| Compound | Space group | Case | Method | Result | lab value |
|---|---|---|---|---|---|
| FeSi-type CrSi | - | - | revTPSS | energy of formation -0.38 eV/atom | formation enthalpy -15 kcal/mol, or -0.325 eV/atom (298 K) |
| spinel CdCr2S4 | Fd-3m, no. 227 | - | PBE0 | computed band gap 2.66 eV | optical gap 1.57 eV (spinel, optical measurements) |
| Mn1 O4 Pb2 | P-421c, no. 114 | - | MS2 | energy of formation -1.50 eV/atom | - |
| alpha-Mg | - | - | revPBE+D3 | lattice constant a 3.115 Å; lattice constant c 5.055 Å | a = 3.21, c = 5.21 Å (hcp, 298 K) |
| Ge2 Na2 S6 Zn1 | Cc, no. 9 | - | LAK | energy of formation -0.88 eV/atom | - |
| In3 Ru1 | P42/mnm, no. 136 | - | revPBE | volume 23.6 Å³/atom | - |
| Ga2 S4 Sr1 | Fddd, no. 70 | - | r2SCAN+D4 | energy of formation -1.39 eV/atom | - |
| Ba2InSbSe5 | Cmc21 | - | DFT (r2SCAN) | energy of formation -1.39 eV/atom | - |
| Ge3 Lu5 | P63/mcm, no. 193 | - | r2SCAN+D4 | energy of formation -0.88 eV/atom | formation enthalpy -744.8 kJ/mol (298.15 K) |
| In1 Na1 O6 Te2 | Pbca, no. 61 | structure relaxed at the r²SCAN level | HISS | computed least direct gap 4.96 eV | - |
| Ag3CuS2 | I41/amd | - | vdW-DF-cx | lattice constant a 8.135 Å; lattice constant c 12.536 Å | a = 8.648, c = 11.788 Å (tetragonal jalpaite, powder, 300 K, diffraction) |
| half-Heusler HfCoSb | - | - | HSEsol | elastic constant C33 330 GPa; elastic constant C44 87.9 GPa; elastic constant C66 87.9 GPa | - |